Mn4AgAu in P4/mmm; DFT (r2SCAN); largest atomic moment: 4.00 μB; magnetisation: 0.00 T; size of the spin polarisation at Fermi level: 0.0 %; lead of parallel spins over the best other order: -352 meV per magnetic atom
NaCrF3 perovskite; r2SCAN+U (remark: the magnetic order is undecided); largest atomic moment: 3.11 μB; magnetisation: 0.73 T; lead of parallel spins over the best other order: 0.0 meV per magnetic atom
YCoSn in P-62m, #189; r2SCAN+rVV10; largest atomic moment: 1.46 μB; magnetisation: 0.00 T; size of the spin polarisation at Fermi level: 0.0 %; lead of parallel spins over the best other order: -6.5 meV per magnetic atom
YNiMn2O6 in Pc, #7; DFT (r2SCAN); largest atomic moment: 3.00 μB; magnetisation: 0.57 T; size of the spin polarisation at Fermi level: 100 %; lead of parallel spins over the best other order: -32 meV per magnetic atom
Ce2Yb7O10 in P2/m; r2SCAN+U (remark: the magnetic order is undecided); largest atomic moment: 0.93 μB; magnetisation: 0.07 T; size of the spin polarisation at Fermi level: 74 %; lead of parallel spins over the best other order: 3 meV per magnetic atom
MgV2O4 in P1; r2SCAN+U (remark: the magnetic order is undecided); largest atomic moment: 1.52 μB; magnetisation: 0.31 T; lead of parallel spins over the best other order: -26 meV per magnetic atom [experiment: MgV2O4 (tetragonally distorted spinel, I-4m2): ordered moment 0.47 μB (for V, neutron diffraction)]
Mn6Ru2Au in I4/mmm, #139; DFT (r2SCAN); largest atomic moment: 3.86 μB; magnetisation: 0.00 T; size of the spin polarisation at Fermi level: 0.0 %; lead of parallel spins over the best other order: -324 meV per magnetic atom
Mg3MnO4 in I4/mmm, #139; r2SCAN+U; largest atomic moment: 4.16 μB; magnetisation: 0.00 T; lead of parallel spins over the best other order: -48 meV per magnetic atom
V4Se9Br4 in P4/nmm, #129; r2SCAN+rVV10; largest atomic moment: 1.48 μB; magnetisation: 0.00 T; lead of parallel spins over the best other order: -90 meV per magnetic atom
Tl2Mn(H2P2O7)2(O2) in C2/m, #12; r2SCAN+U (remark: the magnetic order is undecided); largest atomic moment: 3.93 μB; magnetisation: 0.10 T; size of the spin polarisation at Fermi level: 100 %; lead of parallel spins over the best other order: 1 meV per magnetic atom
KBaMo2O6 in F-43m, #216; PBE+U; largest atomic moment: 1.59 μB; magnetisation: 0.00 T; lead of parallel spins over the best other order: -102 meV per magnetic atom
UZr3N4 in R-3m, #166; DFT (r2SCAN) (remark: the magnetic order is undecided); largest atomic moment: 1.57 μB; magnetisation: 0.23 T; size of the spin polarisation at Fermi level: 13 %; lead of parallel spins over the best other order: 1 meV per magnetic atom
YH in P-3m1; DFT (PBE); largest atomic moment: 0.38 μB; magnetisation: 0.00 T; size of the spin polarisation at Fermi level: 0.0 %; lead of parallel spins over the best other order: -2.6 meV per magnetic atom
Rb3V2Br9 in P63/mmc, #194; r2SCAN+U+rVV10 (remark: the magnetic order is undecided); largest atomic moment: 1.81 μB; magnetisation: 0.11 T; lead of parallel spins over the best other order: 0.0 meV per magnetic atom
U4C3As2 in C2/m; DFT (r2SCAN); largest atomic moment: 1.96 μB; magnetisation: 0.00 T; size of the spin polarisation at Fermi level: 0.0 %; lead of parallel spins over the best other order: -18 meV per magnetic atom
RbCr4O8 in I4/m, #87; DFT (r2SCAN); largest atomic moment: 1.95 μB; magnetisation: 0.74 T; size of the spin polarisation at Fermi level: 100 %; lead of parallel spins over the best other order: 25 meV per magnetic atom